Simulation summary

Q: What does HSE06 hybrid DFT give for InNb3O9 (space group P21/m)?
A: The calculated band gap E_g is 4.03 eV.

Task: estimate the r2SCANh result for Pb2TmSbO6 (space group C2/c) (remark: 4f levels left out).
Answer: calculated band gap E_g 3.98 eV

Task: estimate the r2SCAN meta-GGA result for SrSiN2 (space group P21/c).
Answer: calculated band gap E_g 3.45 eV
In experiments on SrSiN2 (P21/c), the band gap is 4.2 eV (powder, diffuse reflectance).

Task: estimate the HSE06 hybrid DFT result for reidite (ZrSiO4) (space group I41/a).
Answer: calculated band gap E_g 6.04 eV
When ZrSiO4 (phase not stated) is measured, the band gap is 6.5 eV (approximate).

Q: What does DFT (PBEsol) give for Ba4PtTi3O12 (space group R-3m)?
A: The calculated band gap E_g is 1.64 eV.

Task: estimate the DD-r2SCANH with spin-orbit coupling result for orthorhombic SnZnN2 (space group Pna21).
Answer: calculated band gap E_g 1.38 eV

Q: What does r2SCAN+U give for VYbO3 (space group P-1)?
A: The calculated band gap E_g is 0.00 eV.

Q: What does r2SCAN+rVV10 give for V7PtCu16Cs8Se32 (space group P1)?
A: The calculated band gap E_g is 0.33 eV.